Simulation summary

formula & symmetry & case & lab value & functional & remark & result \\
\hline
MoIr & No. 166 & - & - & r2SCAN+rVV10 & doubtful: it includes the strain energy of another functional's geometry & energy of formation -0.10 eV/atom \\
BiSbSe₂Te & No. 160 & - & a = 4.16, c = 29.41 Å (powder XRD of crushed crystals) & PBE+D3(BJ) & - & lattice constant a 4.171 Å; lattice constant c 28.76 Å \\
LiAgCl2 & R3m & (11-20) surface, 8.0 Å film & - & HSE06 & - & electron affinity 3.21 eV \\
WNi & No. 123 & - & - & PET-OMat-S (machine-learned potential) & - & volume 13.4 Å³/atom \\